1. FeRuGa [Amm2]: MACE-MPA-0 (machine-learned potential) mean atomic volume 13.6 Å^3/atom
2. MgCd₂Te₃ [Cc], under uniaxial strain of -0.5% in the [010] direction: DFT-PBEsol mean atomic volume 33.6 Å^3/atom
3. Mn₃Pd₄In [I4/mmm]: DFT (LDA) (remark: not the ground state) mean atomic volume 14.4 Å^3/atom
4. Sb9Se4S2 [P-1]: DFT-PBEsol mean atomic volume 26.8 Å^3/atom
5. MgMn₄Ga₃ [R3̄m]: DFT-PBEsol mean atomic volume 13.1 Å^3/atom
6. CaMg₂CrSe₄ [Fmmm]: DFT (r2SCAN) (remark: not the ground state) mean atomic volume 21.7 Å^3/atom
7. Mg₂Sc₆O [Fm3̄m]: PET-OMAD-S (machine-learned potential) mean atomic volume 20.2 Å^3/atom
8. CsTlTcFCl5 [P4mm]: r²SCAN+SOC mean atomic volume 27.3 Å^3/atom
9. Mn5Co6Ga [Cmmm]: hybrid DFT (HSE06) (remark: doubtful: the cell isn't fully relaxed) mean atomic volume 13.3 Å^3/atom
10. ThSi2-type YSi2 [I41/amd], -0.5% biaxial strain in the (110) plane: SevenNet-l3i5 (machine-learned potential) mean atomic volume 19.3 Å^3/atom; vs experiment: unstrained YSi2 (P6/mmm): volume 17.71 Å³/atom (diffraction)
11. In₁₃C₂ [R3̄m]: hybrid DFT (HSE06) mean atomic volume 28.5 Å^3/atom
12. Sr₄CaZn [P4/mmm], biaxial ε∥ = -2.4%, (001) plane: optPBE-vdW mean atomic volume 42.2 Å^3/atom
13. Al6N2P3As [P3m1]: PET-OMat-S (machine-learned potential) mean atomic volume 17.5 Å^3/atom
14. Cd₂Hg₂ZnSe₅ [I4̄m2], under uniaxial strain of +2% in the [001] direction: hybrid DFT (HSE06) mean atomic volume 28.1 Å^3/atom
15. SrAg₂Si₂ [I4/mmm]: DFT-PBEsol mean atomic volume 19.5 Å^3/atom; vs experiment: volume 20.11 Å³/atom (diffraction)
16. HfSnS₄ [C2/m]: r²SCAN+D3(BJ) mean atomic volume 22.8 Å^3/atom